Computed values

Q: What does revPBE give for rock-salt NaBr (space group Fm-3m)?
A: The ΔH_f is -1.71 eV per atom.
In the lab, it shows a formation enthalpy of -361.4 kJ/mol (B1, 298 K).

Q: What does rSCAN give for rock-salt TlI?
A: The volume is 43.6 Å³ per atom.
As measured, TlI (Pm-3m) has a volume of 36.99 Å³/atom (diffraction).

Task: estimate the DFT-PBEsol result for Cd3ZnSe4 (space group P2_1) (+0.5% uniaxial strain parallel to [001]).
Answer: orientationally averaged effective hole mass (harmonic average) 0.183 mₑ, E(ε) − E(0) 0.057 meV per atom and σ (uniaxial, tension positive) 0.243 GPa

Q: What does r2SCAN+D3(BJ) give for SnSSe (space group Cm)?
A: The minimum distance from S to its nearest neighbors is 2.572 Å and the maximum first-shell S–neighbour separation r_max is 2.607 Å.

Q: What does PBE+D3(BJ) give for InGaSe2 (space group P6_3mc)?
A: The orientationally averaged effective hole mass (harmonic average) is 0.134 mₑ, the shear modulus (VRH average) is 18.53 GPa, the Hill Young's modulus E_H is 46.78 GPa, the C11 is 75.91 GPa and the C12 is 21.72 GPa.

Task: estimate the revPBE result for Na6O2ClBr (space group P4/mmm).
Answer: computed band-gap energy 2.12 eV

Task: estimate the PBE0 result for Sr3PCl3 (space group Pm-3m) (with the lattice vectors of Ca3PCl3).
Answer: computed band-gap energy 2.49 eV

Task: estimate the DFT-PBE result for Al3PAs2 (space group Imm2).
Answer: ΔH_f -0.53 eV per atom

Q: What does PET-MAD-S 1.6+D3(BJ) (machine-learned potential) give for La2SSe2 (space group P-6m2)?
A: The volume is 34.3 Å³ per atom.

Task: estimate the MACE-MPA-0 (machine-learned potential) result for K6TaNbSe16 (space group C2).
Answer: ΔH_f -0.73 eV per atom

Task: estimate the SevenNet-0 (machine-learned potential) result for NbTaC (space group R3m).
Answer: C44 51.39 GPa, ν_VRH 0.371, v_L (polycrystal) 5.394 km/s, v_t (polycrystal) 2.444 km/s and Debye temperature derived from elastic moduli 338.7 K

Q: What does DFT-PBE give for InGaAlN3 (space group P3m1)?
A: The C33 is 340.0 GPa, the C44 is 66.40 GPa, the ν_VRH is 0.277, the empirical Vickers hardness estimate is 12.28 GPa, the v_L (polycrystal) is 6.922 km/s and the v_t (polycrystal) is 3.845 km/s.